DFT results

monoclinic Ni7Ta in C2/m / PBEsol+DMFT / calculated electronic band gap: 0.00 eV
orthorhombic InTi7 in Cmmm, under 3 GPa / DFT (r2SCAN) / lattice constant a: 6.045 Å / b lattice parameter: 11.89 Å / unit-cell edge length c: 3.851 Å / ρ_calc: 5.396 g/cm³ / average nearest-neighbor distance ⟨dNN⟩: 2.811 Å / mean first-shell distance at the Ti site: 3.023 Å
orthorhombic Sc4Se3Sn in Cmmm, ε_biax = -2.25% in the (010) plane, all other strains zero / CHGNet 0.3.0 (machine-learned potential) / E_strain: 12.00 meV atom⁻¹ / mean in-plane stress σ∥ (positive = tensile): -4.233 GPa
rhombohedral AlCoSr2 in R3m / PET-OMat-S (machine-learned potential) / atomic volume: 31.9 A^3/atom
trigonal S2Se4TiZr2 in P3m1 / HSEsol / calculated min. direct gap: 0.787 eV
orthorhombic AuLi4Mn in Cmmm / DFT (r2SCAN) (remark: not the ground state) / formation energy per atom: -0.18 eV/atom
hexagonal CoSbSr in P6_3/mmc, cell parameters taken from SrPdSb / DFT-PBEsol / elastic stiffness coefficient c13: 25.38 GPa / elastic stiffness coefficient c33: 47.11 GPa / elastic stiffness coefficient c44: 25.25 GPa / max. atomic spin moment ms: 1.323 μ_B / Hill-averaged Poisson ratio: 0.247 / longitudinal wave velocity of the polycrystalline aggregate: 3.512 km s⁻¹
SrAu3Ga in P4/nmm / hybrid DFT (HSE06) / formation energy per atom: -0.55 eV/atom
Rb3OsO4 in I4/mmm / DFT-PBEsol / lattice constant a: 6.527 Å / unit-cell edge length c: 7.397 Å / ρ_calc: 5.381 g/cm³ / average nearest-neighbor distance ⟨dNN⟩: 2.248 Å
Mg2V2O7 in P-1, +1% uniaxial strain along [010], other dimensions held / DFT-PBEsol (remark: doubtful) / hole eff. mass (directional harmonic avg.): 2.517 m₀
rhombohedral GaLa2Te in R-3m / AM05 / density of electronic states g(E) within roughly 0.2 eV on either side of the Fermi level: 0.664 states/eV per atom / mean Fermi velocity ⟨vF⟩: 3.467 10⁵ m/s / ΔE relative to Cmcm: 76.56 meV atom⁻¹
monoclinic Ag3Cl5 in C2/m, +1% axial strain in the [010] direction / vdW-DF2 / density of electronic states g(E) within roughly 0.2 eV on either side of the Fermi level: 0.391 states/eV per atom / E_strain: -0.082 meV atom⁻¹ / uniaxial stress (tension positive): 0.227 GPa
LaTaN2O in Fmmm, -3% uniaxial strain along [100] / DFT (r2SCAN) / lattice constant a: 7.678 Å / b lattice parameter: 8.086 Å / unit-cell edge length c: 8.322 Å / ρ_calc: 9.356 g/cm³ / average nearest-neighbor distance ⟨dNN⟩: 2.132 Å / distance from oxygen to the closest atom in its first coordination shell: 1.992 Å
tetragonal Co3Ni in I4/mmm / DFT (r2SCAN) / density of electronic states g(E) within roughly 0.2 eV on either side of the Fermi level: 0.785 states/eV per atom / spin polarization around the Fermi energy: -66.42 % / max. atomic spin moment ms: 1.928 μ_B
orthorhombic MoO8Ta2 in Cmm2, +6.75% shear, axes [010] and [001] / DFT-PBEsol (remark: doubtful: the cells may differ in a second way, such as a distortion that only some of them made, so their differences needn't come from the stated change) / hole eff. mass (directional harmonic avg.): 2.421 m₀ / E_strain: 10.62 meV atom⁻¹
tetragonal CoPt3Si4Y2 in P-4m2 / DFT (r2SCAN) / atomic volume: 16.6 A^3/atom
cinnabar-type HgO / DSH / calculated electronic band gap: 3.25 eV [measured: HgO (Pnma): band gap = 2.2 eV]
C9H6FNO3S in P-1 / r2SCAN+D3(BJ) (remark: doubtful) / hole eff. mass (directional harmonic avg.): 3.688 m₀
tetragonal Br5IMoRb2 in I4mm / DFT-PBEsol / density of electronic states g(E) within roughly 0.2 eV on either side of the Fermi level: 0.580 states/eV per atom / spin polarization around the Fermi energy: 100 % / max. atomic spin moment ms: 1.600 μ_B
PdPtGe2S6 in Cm, on the lattice of PdPtSi2S6 / hybrid DFT (HSE06) / calculated min. direct gap: 2.273 eV
trigonal ordered WZrSe1.5Te2.5 in P3m1, cell parameters taken from W2Mo2Se3Te5 / rev-vdW-DF2 / density of electronic states g(E) within roughly 0.4 eV on either side of the Fermi level: 0.517 states/eV per atom
cubic CsF3Ni in Pm-3m / PBEsol+SOC (remark: not the ground state) / max. atomic spin moment ms: 1.725 μ_B / largest magnitude of the atomic orbital moment μL: 0.202 μ_B [measured: CsF3Ni (P63/mmc): ordered moment = 2.26 μB (for Ni, neutron diffraction)]
BaSn2Te3 in P-3m1, +2.4% uniaxial strain along [0001] / GLLB-SC / calculated electronic band gap: 1.18 eV
orthorhombic ordered Sn0.5Ge2.5Pb in Pmm2, -0.75% axial strain in the [001] direction / MACE-MPA-0 (machine-learned potential) / E_strain: 0.139 meV atom⁻¹ / uniaxial stress (tension positive): -0.201 GPa
tetragonal ordered In0.6Ga0.4P0.8As0.2 in I-4m2 / DFT (r2SCAN) / atomic volume: 23.9 A^3/atom
Hf3Ni3Ge2Si in P-62m / DFT (r2SCAN) / density of electronic states g(E) within roughly 0.2 eV on either side of the Fermi level: 0.458 states/eV per atom
trigonal ordered Zr1.5Ti0.5CPb in P3m1 / SOGGA11 / atomic volume: 18.2 A^3/atom
Ti6O in P-31c, -1% biaxial strain in the (0001) plane / DFT-PBEsol / atomic volume: 14.6 A^3/atom [measured: unstrained Ti6O (P-31c): volume = 15.49 Å³/atom (diffraction)]
Bi4SiS4 in Cc / PET-OMat-S (machine-learned potential) / lowest ω_opt(Γ) (< 0 if imaginary): -27.32 1/cm
MgFe2Pd9 in I4/mmm / PET-OMat-S (machine-learned potential) / atomic volume: 14.9 A^3/atom
hexagonal CLi4SSr in P-6m2 / MACE-MPA-0 (machine-learned potential) / formation energy per atom: -0.07 eV/atom
monoclinic P3S2Se4Zr6 in C2/m / rev-vdW-DF2 / atomic volume: 21.7 A^3/atom